Calculated properties

Task: estimate the PBEsol result for wurtzite BAs (P63mc) (at 16 GPa).
Answer: static refractive index n(0) averaged over directions 3.073 and refractive index difference ne − no 0.090
Experimentally, BAs (F-43m) at ambient pressure has a refractive index of 3.04 (at 908 nm, Fabry-Perot interference).

Task: estimate the r²SCAN result for β′-MoO3 (#14) (+4.5% [010]/[001] shear strain).
Answer: static refractive index n(0) averaged over directions 2.331
Measurements on unstrained MoO3 (Pnma) find a refractive index of 2.3.

Task: estimate the PBEsol result for tetragonal Sc2GaAlN4 (#82).
Answer: static refractive index n(0) averaged over directions 2.497 and refractive index difference ne − no -0.024

Task: estimate the PBEsol result for tetragonal BeCdSe2 (#122).
Answer: static refractive index n(0) averaged over directions 2.643

Task: estimate the PBEsol result for La2Te3 (R-3c).
Answer: static refractive index n(0) averaged over directions 2.897

Task: estimate the PBEsol result for rhombohedral SrPbSSe (#160).
Answer: static refractive index n(0) averaged over directions 2.834

Task: estimate the PBEsol result for rhombohedral CsKS (#166).
Answer: static refractive index n(0) averaged over directions 1.857 and refractive index difference ne − no -0.025